[r2SCAN+U shifted to the HSE06 gap] In2V2O7 in Fd-3m: refractive index at long wavelengths = 2.42, electronic permittivity = 5.84, refractive index at 589 nm = 2.59, onset of direct absorption at 1 per μm = 2.62 eV, computed onset above band gap = 0.64 eV, onset of direct absorption at 10 per μm = 2.81 eV
[r2SCAN] PtMgSr3O6 in R-3c, #167: volume = 13.5 Å³ per atom [experimental value: volume = 13.56 Å³/atom (293 K, diffraction)]
[r2SCAN] Nb2Pd in P4/nmm: absorption of a small sphere in water (400 to 700 nm) = 11 μm²/μm³, absorption of a small sphere in water (700 to 1350 nm) = 3.9 μm²/μm³
[r2SCAN] RuTi3Zr2 in R-3m, #166: states at the Fermi level = 1.08 per eV per atom